Hf substituting for Sc (site 2 of 2) in Y2Sc4InN7 (R-3m) (1 in 12) was studied in HSE06, where its calculated maximum gap around the Fermi energy equals 1.137 eV and its calculated occupied-unoccupied gap equals 0.000 eV. Within LDA, a neutral Rb-site vacancy in RbScIn$_2$Cl$_6$ (R3) (40-atom host supercell) is found to have a calculated maximum gap around the Fermi energy of 1.573 eV and a calculated occupied-unoccupied gap of 0.094 eV. S-site Se in chalcopyrite copper thiogallate (substitution level 1/16) was studied in M05, where its calculated maximum gap around the Fermi energy equals 2.938 eV and its calculated occupied-unoccupied gap equals 2.938 eV. In the lab, undoped CuGaS2 (I-42d) shows a band gap of 2.4 eV. A neutral Al vacancy (site 1 of 5) in GaAl5P3As3 (Pmm2) (24-atom cell) was studied in HSE06, where its calculated maximum gap around the Fermi energy equals 1.266 eV and its calculated occupied-unoccupied gap equals 0.000 eV. A neutral O-site vacancy (next to 1 Fe) in Ba$_3$FeO$_4$ (R$\bar{3}$c) (32-atom host supercell) was studied in HSE06, where its calculated maximum gap around the Fermi energy equals 1.488 eV, its calculated occupied-unoccupied gap equals 0.697 eV, its net spin magnetic moment per cell equals 14 Bohr magnetons and its maximum local spin moment equals 3.340 Bohr magnetons. Al-site Zn (6-fold site) in C2A (Ima2) (substitution level 1/8) was studied in HSE06, where its calculated maximum gap around the Fermi energy equals 5.180 eV and its calculated occupied-unoccupied gap equals 0.000 eV. A N_{O} center (3-fold site) in rhombohedral BaSrSe2O8 (R-3, rhombohedral) (1 in 32) was studied in r²SCAN+D3(BJ)-ATM (remark: doubtful), where its calculated maximum gap around the Fermi energy equals 2.119 eV. Cu-site Pd in copper(II) metasilicate (Pmma) (substitution level 1/6) was studied in HSE06+D3(BJ) (remark: not the ground state; doubtful), where its calculated maximum gap around the Fermi energy equals 3.757 eV, its calculated occupied-unoccupied gap equals 3.757 eV, its net spin magnetic moment per cell equals 1 Bohr magnetons and its maximum local spin moment equals 0.761 Bohr magnetons. In experiments on undoped CuSiO3 (dehydrated dioptase, R-3), the band gap is 3.52 eV (powder, 300 K, UV-VIS reflectance). Within HISS, Nb substituting for Sn in CdZnSnSe4 (I-4) (1 in 5) (remark: doubtful) is found to have a calculated maximum gap around the Fermi energy of 1.306 eV. Within HSE06, a neutral O vacancy (3-fold site) in Sr2Sc2O5 (C2/m) (36-atom cell) is found to have a calculated maximum gap around the Fermi energy of 2.950 eV and a calculated occupied-unoccupied gap of 2.063 eV. Within DD-r²SCANH, KBiSTe (R3m) is found to have a calculated maximum gap around the Fermi energy of 2.229 eV and a calculated occupied-unoccupied gap of 2.229 eV. InGaO$_3$ II was studied in mBJ, where its calculated maximum gap around the Fermi energy equals 3.800 eV and its calculated occupied-unoccupied gap equals 3.800 eV. In the lab, InGaO3 (β-Ga2O3 type, C2/m) shows a band gap of 3.3 eV (approximate).